Computed values

* NbNi in No. 129: DFT (r2SCAN) (remark: without LO-TO splitting) top optical phonon 252 cm-1
* NbGaF₆ in No. 149, +0.8% (0001) biaxial strain: DFT (r2SCAN) (remark: doubtful: it relaxed to a cell whose proportions differ from the given one's by over 8%; without LO-TO splitting) top optical phonon 660 cm-1
* AlAsS₄ in No. 82: DFT (PBEsol) (remark: without LO-TO splitting) top optical phonon 447 cm-1
* ordered In₀.₂₅Ga₀.₂₅Al₀.₅Sb₀.₇₅As₀.₂₅ in No. 8: DFT (PBEsol) (remark: without LO-TO splitting) top optical phonon 327 cm-1
* Ti₂W in No. 139: PET-OMAD-S (machine-learned potential) (remark: without LO-TO splitting) top optical phonon 268 cm-1
* ordered Hf₀.₅Ti₀.₅Se₂ in No. 10, +2% equibiaxial strain in (100), other strain components zero: r²SCAN+D3(BJ) (remark: without LO-TO splitting) top optical phonon 263 cm-1
* HfPd5 in Cmmm: hybrid DFT (HSE06) (remark: without LO-TO splitting) top optical phonon 201 cm-1
* cobalt phosphosulfide in No. 31: PET-OMat-S (machine-learned potential) (remark: without LO-TO splitting) top optical phonon 447 cm-1
* Ag₆AsPS₈ in No. 6: CHGNet 0.3.0 (machine-learned potential) (remark: without LO-TO splitting) top optical phonon 377 cm-1
* zinc-blende aluminum nitride, at 1.5 gigapascals: DFT (PBEsol) (remark: without LO-TO splitting) top optical phonon 659 cm-1; vs measured: AlN (F-43m): highest zone-centre phonon 646 cm⁻¹ (film, infrared spectroscopic ellipsometry)
* Zr₄PdAu in No. 123: DFT (PBEsol) (remark: without LO-TO splitting) top optical phonon 224 cm-1
* ordered Hf₀.₅Zr₀.₅O₂ in No. 119, at 5 gigapascals: DFT (PBEsol) (remark: without LO-TO splitting) top optical phonon 664 cm-1
* Sc₃Ti₃Ru₂Al₄ in No. 139, +2.25% [100]/[001] shear strain: DFT (r2SCAN) (remark: without LO-TO splitting) top optical phonon 363 cm-1
* HfZr2Rh6Ga3 in Immm, at 2.5 GPa: SevenNet-0 (machine-learned potential) (remark: without LO-TO splitting) top optical phonon 190 cm-1
* Ba3PtO4 in I4/mmm, +1% biaxial strain in the (001) plane: DFT (PBEsol) (remark: without LO-TO splitting) top optical phonon 601 cm-1
* Li₂Cu in No. 139, cell parameters taken from Ag₂Cu: hybrid DFT (HSE06) (remark: without LO-TO splitting) top optical phonon 321 cm-1